We ran GGA-PBEsol on Li2Nb2Se3S [P3m1] and found that its length of lattice vector a is 3.436 Å, its unit-cell parameter c is 13.39 Å, its mass per unit volume is 5.682 g/cm^3 and its mean distance to the closest neighbouring atom is 2.567 Å.
We ran SCAN on cubic TiAg [Fd3̄m] (remark: doubtful: it includes the strain energy of another functional's geometry) and found that its heat of formation is 0.18 eV atom⁻¹. Experiment gives TiAg (P4/nmm) a formation enthalpy of -3.199 kJ/mol, or -0.01658 eV/atom (powder, direct synthesis calorimetry).
We ran HSE06 on tetragonal CaAg₆Ge₂ [P4/mmm] (+2% biaxial strain parallel to (001)) and found that its calculated bandgap is 0.00 eV.
We ran r2SCAN+SOC on hexagonal Lu₄InGaN₂ [P6̄m2] and found that its heat of formation is -1.23 eV atom⁻¹.